DFT results

Q: What does r2SCAN+U+rVV10 give for cubic BAs in F4̄3m, #216?
A: The volume is 13.6 Å³ per atom.
As measured, BAs (F-43m) has a volume of 13.63 Å³/atom (diffraction).

Task: estimate the r²SCAN result for TiVGaN (titanium vanadium gallium nitride) in P3̄m1, #164.
Answer: volume 12.2 Å³ per atom

Q: What does r²SCAN give for Sc₆TeSe₂ in P2₁/c, #14?
A: The volume is 22.9 Å³ per atom.

Task: estimate the r²SCAN result for Sr₂P₂S₆ in P2₁/c, #14.
Answer: volume 24.2 Å³ per atom

Task: estimate the HSEsol result for CuCdAlTe₃ (copper cadmium aluminum telluride) in Cm, #8.
Answer: volume 29.0 Å³ per atom

Q: What does r²SCAN give for In₅Bi₂Te (indium bismuth telluride) in Fmm2, #42?
A: The volume is 29.7 Å³ per atom.

Task: estimate the r2SCAN+rVV10 result for ScGa₂S₄ (scandium gallium sulfide) in R3̄m, #166.
Answer: volume 21.0 Å³ per atom

Task: estimate the r²SCAN result for PrMo₂Si₂C in P4/mmm, #123.
Answer: volume 16.2 Å³ per atom
When PrMo2Si2C (P4/mmm) is measured, the volume is 16.01 Å³/atom (295 K, diffraction).

Q: What does HSE give for NaGaGe2O6 in C2/c?
A: The volume is 11.5 Å³ per atom.
Experimentally, it has a volume of 11.46 Å³/atom (293 K, diffraction).

Task: estimate the r²SCAN result for Ti5Zn2Al in I4/mmm.
Answer: volume 16.1 Å³ per atom

Task: estimate the r2SCAN+rVV10 result for Sb₄As₂Se₃ in P3̄m1, #164.
Answer: volume 27.0 Å³ per atom

Task: estimate the r2SCAN+rVV10 result for Ge₂SiS₆ in C2/c, #15.
Answer: volume 23.1 Å³ per atom

Q: What does r2SCAN+D4 give for CdMoTeO₆ in P4̄2₁m, #113?
A: The volume is 14.0 Å³ per atom.
In the lab, it shows a volume of 14.05 Å³/atom (diffraction).

Task: estimate the r²SCAN result for Ca₃Cu₆Ga₅ intermetallic in Immm, #71.
Answer: volume 16.9 Å³ per atom

Task: estimate the r²SCAN result for V₅SiB₂ in I4/mcm, #140.
Answer: volume 11.1 Å³ per atom
Experiment gives V5SiB2 (I4/mcm) a volume of 11.38 Å³/atom (diffraction).

Q: What does r²SCAN give for rutile-type RhO₂?
A: The volume is 10.4 Å³ per atom.

Task: estimate the r2SCAN+rVV10 result for thortveitite-type In2Ge2O7 in C2/m.
Answer: volume 12.9 Å³ per atom
When it is measured, the volume is 12.73 Å³/atom (300 K, diffraction).

Task: estimate the r²SCAN result for SrIn₂As₂ (strontium indium arsenide) in P6₃/mmc, #194.
Answer: volume 28.5 Å³ per atom

Q: What does r2SCAN+rVV10 give for K₂Pb₂Ge₂O₇ in P3̄, #147?
A: The volume is 17.2 Å³ per atom.

Task: estimate the r2SCAN+rVV10 result for In2Te3 in Imm2.
Answer: volume 36.0 Å³ per atom
Measurements on In2Te3 (F-43m) find a volume of 35.18 Å³/atom (diffraction).

Q: What does r2SCAN+rVV10 give for Sc₅GaTe₄ (scandium gallium telluride) in I4/m, #87?
A: The volume is 24.6 Å³ per atom.

Q: What does r²SCAN give for Ru₂Al₃ intermetallic in P3̄m1, #164?
A: The volume is 15.4 Å³ per atom.

Task: estimate the r²SCAN result for ZrRuSi in P-62m.
Answer: volume 15.9 Å³ per atom
Experimentally, it has a volume of 15.78 Å³/atom (diffraction).

Task: estimate the r²SCAN result for Er₃Ni₃Cu intermetallic in Cmcm, #63.
Answer: volume 17.7 Å³ per atom